First-principles data

With r²SCAN, we obtain for trigonal BiI$_{6}$MgTl (No. 149) a volume of 44 Å³/atom.

With M06-SX, we obtain for rhombohedral AsBPSb (No. 160) a calculated band gap of 0.0 eV.

Calculations on GeBiSbTe4 (Cm, monoclinic) with HSE06 yield a calculated band gap of 0.5 eV. Experiment gives GeBiSbTe4 (trigonal, R-3m) a band gap of 0.2 eV.

Calculations on trigonal Al$_{2}$Fe$_{9}$Si (No. 164) with r²SCAN yield a formation energy of -0.2 eV/atom.

Calculations on Al3BN4 (R3m) with HSE06 yield a volume of 9 Å³/atom.

With PET-OMat-S (machine-learned potential), we obtain for cubic HgO (mercury(II) oxide) (No. 221) a volume of 14 Å³/atom. As measured, HgO (Imm2) has a volume of 16.13 Å³/atom (diffraction).

With GGA-PBEsol, we obtain for rhombohedral O$_{10}$SnTaZr$_{3}$ (No. 160) a calculated band gap of 0.0 eV.

With r²SCAN, we obtain for a two-dimensional crystal of AlSe (aluminum monoselenide) a lattice constant a of 3.754 Å, a mean distance to the nearest neighbour of 2.449 Å, a height between the outermost atoms of 4.858 Å, a shortest distance from Se to its first shell of neighbours of 2.449 Å and a longest distance from Se to its first shell of neighbours of 2.449 Å.

Calculations on monoclinic Ga$_{7}$Ti$_{3}$ (No. 12) with GGA-PBEsol yield a density of states within about 0.2 eV of the Fermi level of 0.449 states/eV per atom.

With GGA-PBEsol, we obtain for trigonal BeSe$_{2}$TeZn$_{2}$ (No. 156) (+0.75% (10$\bar{1}$0) biaxial strain) a volume of 23 Å³/atom.

Calculations on ScAg4Sn (F-43m) with GGA-PBEsol yield a volume of 19 Å³/atom.

With optB86b-vdW, we obtain for trigonal Fe$_{2}$NbSe$_{9}$Sr$_{3}$ (No. 164) a density of states within about 0.4 eV of the Fermi level of 0.722 states/eV per atom, a spin polarisation near the Fermi level of -35.06 % and a largest spin moment on one atom of 2.545 μB.